{"formula": "CsSnSb (cesium tin antimonide)", "sg": "P63mc", "xc": "vdW-DF-C09", "remark": "without LO-TO splitting", "top optical phonon [cm⁻¹]": 169}
{"formula": "Pt4Mn3Fe intermetallic", "sg": "I4/mmm", "xc": "DFT (PBEsol)", "remark": "not the ground state; without LO-TO splitting", "top optical phonon [cm⁻¹]": 266}
{"formula": "Ac2SeH4", "sg": "R-3m", "xc": "SevenNet-0 (machine-learned potential)", "remark": "without LO-TO splitting", "top optical phonon [cm⁻¹]": 1049}
{"formula": "K4PdP2 (potassium palladium phosphide)", "sg": "R-3m", "xc": "PET-OMat-S (machine-learned potential)", "remark": "without LO-TO splitting", "top optical phonon [cm⁻¹]": 356}
{"formula": "WNbPt2 intermetallic", "sg": "Cmmm", "xc": "SevenNet-l3i5 (machine-learned potential)", "remark": "without LO-TO splitting", "top optical phonon [cm⁻¹]": 196}
{"formula": "Cs2GeCl3Br", "sg": "I4mm", "xc": "MACE-MPA-0 (machine-learned potential)", "remark": "without LO-TO splitting", "top optical phonon [cm⁻¹]": 176}
{"formula": "wurtzite CdTe", "sg": "P63mc", "measured": "CdTe (F-43m): highest zone-centre phonon 141 cm⁻¹ (Raman scattering)", "xc": "DFT (PBEsol)", "remark": "without LO-TO splitting", "top optical phonon [cm⁻¹]": 145}
{"formula": "Ge3Si", "sg": "P21/m", "case": "(001) in-plane biaxial strain of +2%", "xc": "Tersoff (force field)", "remark": "without LO-TO splitting", "top optical phonon [cm⁻¹]": 470}
{"formula": "CaPb4Se5 (calcium lead selenide)", "sg": "I4/m", "xc": "PET-OMat-S (machine-learned potential)", "remark": "without LO-TO splitting", "top optical phonon [cm⁻¹]": 163}
{"formula": "Hf5CrCo4 intermetallic", "sg": "P4/mmm", "xc": "PET-OMat-S (machine-learned potential)", "remark": "without LO-TO splitting", "top optical phonon [cm⁻¹]": 227}
{"formula": "Nb2Rh intermetallic", "sg": "Fmmm", "xc": "HISS", "remark": "without LO-TO splitting", "top optical phonon [cm⁻¹]": 230}
{"formula": "Ga2Al3N4P", "sg": "I-4m2", "xc": "PET-OMAD-S (machine-learned potential)", "remark": "without LO-TO splitting", "top optical phonon [cm⁻¹]": 726}